First-principles data

Ag₄GdIn (No. 216); r²SCAN; atomic volume: 20 Å³/atom
PbThBr6 (R-3); r2SCAN+rVV10; atomic volume: 36 Å³/atom
GdHg6Sn (Fm-3m); r²SCAN; atomic volume: 25 Å³/atom
TaZn (No. 227); r²SCAN; atomic volume: 16 Å³/atom
Cl₆KVW (No. 1); r2SCAN+U+rVV10; atomic volume: 27 Å³/atom
Cl₅O₇Ta₄ (No. 65); r²SCAN; atomic volume: 31 Å³/atom
Br₅MnMo (No. 12); r2SCAN+U+rVV10; atomic volume: 30 Å³/atom
CsRbO (F-43m); r2SCAN+rVV10; atomic volume: 27 Å³/atom
Ba₂Cl₆Sr (No. 71); r2SCAN0; atomic volume: 31 Å³/atom
thortveitite-type In2Ge2O7 (C2/m); r²SCAN; atomic volume: 13 Å³/atom [experiment: volume = 12.54 Å³/atom (diffraction)]
B₂Ca₄Pb₃Rh₉ (No. 187); r²SCAN; atomic volume: 18 Å³/atom
B₈Ce (No. 166); PBE; atomic volume: 8 Å³/atom